lonsdaleite (C) | r2SCAN+rVV10 | theoretical direct gap Eg,dir 5.180 eV [experimental value: C (diamond, Fd-3m): smallest direct gap 7.3 eV (Γ25'v to Γ15c)]
tetragonal YBa2TaO6 (No. 123), at 12 GPa | LDA (remark: doubtful: the gap is so narrow that the bands may be crossed or inverted) | theoretical direct gap Eg,dir 0.041 eV [experimental value: YBa2TaO6 (Fm-3m) at ambient pressure: band gap 4.6 eV (powder, diffuse reflectance)]
tetragonal Cu2CdSnTe4 (No. 121) | HSE06 | theoretical direct gap Eg,dir 0.620 eV
cubic HfO2 (Fm-3m) | GW (G0W0@PBEsol) | theoretical direct gap Eg,dir 5.363 eV [experimental value: HfO2 (monoclinic, P21/c): smallest direct gap 5.61 eV (powder, 300 K, diffuse reflectance)]
WMoO6 (P4/nmm), at 10 GPa | PBE | theoretical direct gap Eg,dir 0.219 eV
MoSTe (R3m), +3% biaxial strain in the (0001) plane | PBE0 | theoretical direct gap Eg,dir 2.372 eV
ordered InSe0.5S0.5, 2D sheet, +1.5% biaxial strain in its plane | PW91 | theoretical direct gap Eg,dir 1.395 eV
monoclinic Ba4Y2ScSbSe10 (No. 8) | r2SCAN | theoretical direct gap Eg,dir 1.492 eV
α-quartz SiO2 (No. 154), +1% biaxial strain in the (0001) plane | PBEsol | theoretical direct gap Eg,dir 5.998 eV [experimental value: unstrained SiO2 (P42/mnm): optical gap 8.75 eV (single crystal, 290 K, optical absorption threshold)]
orthorhombic CdMgBr2I2 (No. 25), +1.2% shear strain between [010] and [001] | HSE06@PBE | theoretical direct gap Eg,dir 3.352 eV
orthorhombic Cu2WS2Se2 (No. 42), +1.6% uniaxial strain along [010] | LDA | theoretical direct gap Eg,dir 1.265 eV
MgHg3Sn2Se8 (C2), on the lattice of MgHg3Ge2Se8 | PBE | theoretical direct gap Eg,dir 0.359 eV
orthorhombic Sn2CSi5 (No. 35), -1.5% uniaxial strain along [010] | PBE0 (remark: doubtful: the k-points may have missed a band edge, or a crossing of bands) | theoretical direct gap Eg,dir 0.392 eV
orthorhombic Zr2SiGeO8 (No. 44) | r2SCAN | theoretical direct gap Eg,dir 2.987 eV
monoclinic ordered WS1.25Se0.75 (No. 8) | HSE06@PBE | theoretical direct gap Eg,dir 1.850 eV
InScO3 (P63/mmc) | PBEsol | theoretical direct gap Eg,dir 2.304 eV